compound  symmetry  system  theory  remark  volume [Å³/atom]  lab value
Mo2WO9  P-3m1  -  GGA-PBEsol  -  13.6  -
Cs2Ge2Cl3Br3  P-4m2  at p = 1.5 GPa  GGA-PBE  -  31.3  -
ordered PtGe0.25Si0.75  Pm  +2% uniaxial strain parallel to [100]  PET-OMAD-S (machine-learned potential)  -  15.3  -
Mg2Ni3P  R-3m  +1% uniaxial strain parallel to [0001]  GGA-PBEsol  -  12.6  -
Sc5Al2P7  C2/m  -  GGA-PBE  -  18.2  -
TaAs  I4_1md  -  GGA-PBE  -  17.6  -
Ba2ZnS3  Pnma  -  PET-OMat-S (machine-learned potential)  -  27.5  volume 26.74 Å³/atom (diffraction)
MgCd4Se2Te3  I-4m2  -1.5% uniaxial strain parallel to [110]  PET-OMAD-S (machine-learned potential)  -  31.2  -
PtCoAl4  I422  -  EAM (force field)  doubtful: it relaxed to a cell whose proportions differ from the given one's by over 8%  16.2  -
Sb4Se3Te3  C2  -  PET-OMAD-S (machine-learned potential)  -  29.2  -
VPtNi  Imm2  -  CHGNet 0.3.0 (machine-learned potential)  -  13.2  -
CdMnSe2  P3m1  -  GGA-PBE  not the ground state  27.6  -
ordered Si0.5Ge0.5  P3m1  -  MACE-MPA-0 (machine-learned potential)  -  21.8  -
InAl2Sb2As  Imm2  -  GGA-PBEsol  -  28.7  -
TaNBr  P-3m1  (0001) in-plane biaxial strain of +1.5%  PBE+D3(BJ)  -  17.7  -
TiSiC2  P6_3mc  -  PET-MAD-S 1.6 (machine-learned potential)  -  11.7  -